First-principles data

Ti6C3O2 [No. 12] / hybrid DFT (HSE06) / V/N: 10.6 Å3/atom
K5LiSb2 [No. 166], (10-10) facet, thickness t = 8.6 Å / DFT (r2SCAN) / calculated band-gap energy: 0.00 eV
Li3MgW2Pd18 [No. 107] / HISS / calculated band-gap energy: 0.00 eV
Hf2TaNi [No. 123], (110) facet, thickness t = 13.2 Å / DFT (r2SCAN) / mean nearest-neighbor separation: 2.689 Å / geometric slab thickness excluding atomic radii: 11.04 Å / min. internuclear distance: 2.578 Å
YSc2Pd4Zn [No. 166], Ga on the Zn site (Ga_Zn), substituted fraction x = 1/4 / DFT (r2SCAN) / energy of substitution: -0.29 eV
CaAgCuSi2, (100) film, ca. 8 Å thick, outermost silver exchanged for cadmium / DFT (PBEsol) / WF: 4.05 eV
Mn3Ga2Al [No. 65], (100) facet, thickness t = 3.8 Å / DFT (PBEsol) / WF: 4.61 eV
BaAl2S4 [P4/nbm], (100) surface, 3.8 Å film / HISS+SOC / calculated band-gap energy: 4.41 eV; vs measured: bulk BaAl2S4 (cubic, Pa-3): band gap 4.1 eV
MnCu3Al6 [P3m1], (11-20) surface, 4.1 Å film / hybrid DFT (HSE06) / net magnetization: 0.44 μB per atom
Sr2In3Bi2 [No. 12], (100) facet, thickness t = 11.2 Å / DFT (PBEsol) / D(E) averaged from about 0.2 eV below to about 0.2 eV above EF: 0.522 states/eV per atom
Hf3Co4Ge4 [No. 12] / HSEsol / D(E) averaged from about 0.4 eV below to about 0.4 eV above EF: 0.364 states/eV per atom
Ni2B [Fm-3m], (110) surface, 8.5 Å film / DFT (LDA) / WF: 5.31 eV
Ca2Ag3AlSn4 [No. 21], Pb on the Sn site (Pb_Sn) (site 3 of 3), substituted fraction x = 1/12 / DFT (PBEsol) / D(E) averaged from about 0.4 eV below to about 0.4 eV above EF: 0.224 states/eV per atom
Ru6RhAl7 [P4/mmm], Ni substituting for Ru (site 3 of 3), 16.7% Ni / optPBE-vdW / D(E) averaged from about 0.4 eV below to about 0.4 eV above EF: 0.633 states/eV per atom
In2Ga2N3As [Cm] / rMS-RPBEl / D(E) averaged from about 0.2 eV below to about 0.2 eV above EF: 0.108 states/eV per atom
Sc2ZnVO6 [No. 1], N on the O site (N_O) (site 3 of 6), substituted fraction x = 1/18 / vdW-DF-C09 (remark: doubtful) / calculated largest spacing between adjacent energy levels near the Fermi level: 1.962 eV
VMoSi [No. 189] / PET-OMat-S (machine-learned potential) / lowest zone-center optical phonon frequency (negative if imaginary): 88.24 cm-1
Cd5Se4Te [No. 82], (100) facet, thickness t = 9.7 Å / DFT (r2SCAN) / ionisation energy: 5.71 eV
CrAl [No. 74], (110) facet, thickness t = 11.0 Å / DFT (PBEsol) (remark: doubtful) / D(E) averaged from about 0.2 eV below to about 0.2 eV above EF: 0.801 states/eV per atom / near-EF spin polarization: 1.46 % / maximum local spin moment: 2.203 μ_B
Mg2Sc6O [No. 225], (111) facet, thickness t = 5.2 Å / hybrid DFT (HSE06) / WF: 3.90 eV
Mg3Zn4Se7 [No. 160] / hybrid DFT (HSE06) / calculated largest spacing between adjacent energy levels near the Fermi level: 2.628 eV / calculated energy gap between occupied and unoccupied states: 2.628 eV
CaLa2O2 [No. 139] / MACE-MPA-0 (machine-learned potential) (remark: doubtful: it relaxed to a cell whose proportions differ from the given one's by over 8%) / G_Hill: 17.59 GPa / E_VRH: 45.58 GPa / elastic stiffness constant C11: 82.94 GPa / elastic stiffness constant C12: 27.27 GPa / elastic stiffness constant C13: 21.72 GPa / elastic stiffness constant C33: 44.26 GPa
TiS2, sheet / DFT (r2SCAN) / lattice constant a: 3.424 Å / thickness between the outermost atoms: 2.806 Å
Cs2TcBr4I2 [I4/mmm], (100) surface, 3.9 Å film / DFT (r2SCAN) / mean nearest-neighbor separation: 2.814 Å / geometric slab thickness excluding atomic radii: 3.568 Å / min. internuclear distance: 2.521 Å
Hf2SnSe6 [No. 162], sheet, thickness 1 layer / DFT (LDA) / ionisation energy: 5.99 eV
PtSSe [No. 6] / HSE06+D3 / calculated Eg^dir: 1.169 eV
Tl3BO3 [No. 176] / mBEEF / calculated largest spacing between adjacent energy levels near the Fermi level: 1.715 eV / calculated energy gap between occupied and unoccupied states: 1.715 eV
fluorite-type PtSn2 [Fm-3m] / r²SCAN+rVV10 / heat of formation: -0.46 eV atom⁻¹
ErIr2Si2 [No. 139] / hybrid DFT (HSE06) / D(E) averaged from about 0.4 eV below to about 0.4 eV above EF: 0.232 states/eV per atom / near-EF spin polarization: 1.80 % / maximum local spin moment: 3.005 μ_B; vs measured: ordered moment 8.76 μB (for Er, neutron diffraction and Mössbauer study)
PdAu2Sn2Sb2 [No. 12], (110) facet, thickness t = 11.8 Å / DFT (r2SCAN) / specific surface energy: 0.64 J m⁻²
Y3Cu [No. 123] / SOGGA (remark: doubtful: it includes the strain energy of another functional's geometry) / heat of formation: -0.04 eV atom⁻¹
anticotunnite Li2S, (010) facet, thickness t = 5.6 Å / hybrid DFT (HSE06) / ionisation energy: 5.84 eV